Compound; Symmetry; Case; experimental value; Theory; Remark; Result
MnNi2Al3 intermetallic; #123; -; -; DFT (PBEsol); not the ground state; bulk modulus B0 161 GPa
cubic BaFeO3; Pm-3m; +2.4% uniaxial strain along [001]; unstrained BaFeO3 (cubic perovskite, Pm-3m): saturation moment per atom 0.7 μB (powder, in a saturating field, magnetisation); TPSS; -; magnetic moment per atom 0.71 Bohr magnetons per atom
sodium bifluoride; #166; -; -; LC-ωPBE; -; computed direct gap Eg,dir 14.76 eV
Cu2GeS3; Imm2; -; -; PET-OMat-S (machine-learned potential); -; mean atomic volume 18.8 A^3/atom
CoPtO2 delafossite; -; uniaxial strain ε = -2% along [1-100]; -; DFT (PBEsol); -; "DOS near EF (about ±0.2 eV) 0.190 states/eV per atom; average Fermi velocity 5.952 10⁵ m/s; strain energy 3.565 meV atom⁻¹; uniaxial tensile stress (negative in compression) -5.801 GPa"
BaZrO3; I4/mcm; +2.25% shear strain between [110] and [001]; unstrained BaZrO3 (cubic perovskite, Pm-3m): smallest direct gap 5.3 eV (Γ-Γ); vdW-DF3-opt1; -; computed direct gap Eg,dir 3.127 eV
Mo2Re2FeCoGa2; P-4m2; -; -; DFT (r2SCAN); -; magnetic moment per atom 0.45 Bohr magnetons per atom
Na2MgSiS4; I-42m; -; -; TASK; -; computed direct gap Eg,dir 4.936 eV
C18H10Cl2; #2; at 2 gigapascals; C18H10Cl2 (P-1) at ambient pressure: volume 10.80 Å³/atom (293 K, diffraction); rVV10; doubtful: the cell isn't fully relaxed; mean atomic volume 9.3 A^3/atom
Ti3NbCoAl5 intermetallic; #99; -; -; hybrid DFT (HSE06); -; DOS near EF (about ±0.2 eV) 0.383 states/eV per atom
zinc antimonate; #162; -; -; DFT-LDA; -; E_form -1.70 eV per atom
Cs2LiNF6; Fm-3m; -; -; DFT (r2SCAN); -; mean atomic volume 15.0 A^3/atom